NbCsBr6 in R-3, rhombohedral by PBE => formation enthalpy -1.16 eV atom⁻¹
KCu2ClF5 in Cc by PBE, unrelaxed => PBE average altermagnetic splitting 0.039 eV, largest altermagnetic band splitting calculated with PBE 0.17 eV, degree of spin polarisation of a current flowing in the optimum direction at the PBE level 32 %, maximum local magnetic moment (PBE) 0.69 Bohr magnetons
TaBa2TlO6 in I4/m, tetragonal by HSE06 => calculated min. direct gap 3.99 eV
AlBeLiF6 in P312, trigonal by r²SCAN => total magnetic moment per atom 0.00 μ_B/atom
CaSiN2 in P4_12_12, tetragonal by r²SCAN => calculated density 3.22 g cm⁻³, energy above the lowest-energy combination of other phases 14 meV/atom, cohesive energy per atom 5.50 eV atom⁻¹
Al2PbO4 in Ama2, orthorhombic by HSE06 => calculated min. direct gap 5.27 eV
MoOs5Si4 in P4/mmm by r²SCAN => calculated density 14.70 g cm⁻³, energy above the lowest-energy combination of other phases 55 meV/atom, cohesive energy per atom 6.76 eV atom⁻¹, Fermi-level density of states 0.32 per eV per atom
Ir7Lu4Ge4Si2 in I4/mmm, tetragonal by PBE => total magnetic moment per atom 0.00 μ_B/atom
CdPb2TeO6 in C2/c, monoclinic by r²SCAN => calculated density 8.83 g cm⁻³, energy above the lowest-energy combination of other phases 5 meV/atom, cohesive energy per atom 3.88 eV atom⁻¹; vs measured: CdPb2TeO6 (monoclinic): density 8.932 g/cm³ (calculated from X-ray cell)
Nb3Ta2Ba2O9 in P4/mmm, tetragonal by r²SCAN => atomic volume 13.3 A^3/atom
Na4FeOF4 in I4/mmm by r²SCAN => calculated density 3.50 g cm⁻³, energy above the lowest-energy combination of other phases 128 meV/atom, cohesive energy per atom 4.05 eV atom⁻¹
Co2Mn3CrGe2 in P-4m2, tetragonal by r²SCAN => calculated density 8.13 g cm⁻³, energy above the lowest-energy combination of other phases 119 meV/atom, cohesive energy per atom 3.89 eV atom⁻¹, Fermi-level density of states 0.30 per eV per atom
MnLiF4 in P2_1/c, monoclinic by PBE => calculated density 3.22 g cm⁻³, energy above the lowest-energy combination of other phases -6 meV/atom, cohesive energy per atom 4.32 eV atom⁻¹
VNbS4 in Pm, monoclinic by r2SCAN+rVV10 => atomic volume 18.8 A^3/atom
GeS2 in P4_2/nmc, tetragonal, start: r²SCAN by GW (G0W0 from r2SCAN) => calculated VBM–CBM gap 2.74 eV; vs measured: GeS2 (amorphous): optical gap 3.15 eV
FeMg4O5 in R-3m, rhombohedral by r2SCAN+U => calculated VBM–CBM gap 1.74 eV
Ta3MgC4 in Pm-3m, cubic by PBEsol => total magnetic moment per atom 0.00 μ_B/atom
SnCaBaS4 in I-4, tetragonal by PBE => calculated density 3.37 g cm⁻³, cohesive energy per atom 4.08 eV atom⁻¹
spinel SnInCuS4 in Imma, orthorhombic by HSE06 => calculated min. direct gap 1.49 eV; vs measured: SnInCuS4 (I-4): band gap 1.4 eV (nanostructure, UV-vis absorption)
Ti2NaSe2S in P-3m1, trigonal by r²SCAN => calculated VBM–CBM gap 0.00 eV
MnO2 in Pbcn, orthorhombic by r²SCAN => total magnetic moment per atom 0.00 μ_B/atom
GeAs2Te4 in R-3m, rhombohedral by r2SCAN+rVV10 => lowest optical phonon frequency at Γ -64 1/cm, ω_max(Γ) with LO–TO splitting 197 1/cm
Cs2SiS3 in C2/m, monoclinic by r2SCANh => total magnetic moment per atom 0.00 μ_B/atom
InNa2SbS4 in C2, monoclinic by r²SCAN => atomic volume 22.5 A^3/atom